Simulation summary

Ga₂AlN₃ (No. 156), substitutional carbon impurity at the nitrogen site (site 2 of 6), 4.17% C doping | HLE17 | theoretical largest Eg near the Fermi energy 2.381 eV | theoretical HOMO-LUMO energy gap ΔEHL 0.000 eV [lab value: Ga2AlN3 (alloy, P63mc): band gap = 4.09 eV (film, photoluminescence peak)]
HgIn2S4 (I41/amd), neutral S interstitial, 28-atom cell, from the pure elements | PBEsol | formation enthalpy 1.4 eV
CaY4Pt5, (101) film, about 10 Å thick ({510} on the underlying cubic axes), with Au for the outermost Pt | HSE06 | theoretical energy gap 0.0 eV
Y₃CuAl₃ (No. 2), neutral vacant aluminum site (next to 2 Al), 28 atoms per supercell, pure elements as reference | LDA (remark: doubtful: it includes the strain energy of another functional's geometry) | formation enthalpy 2.2 eV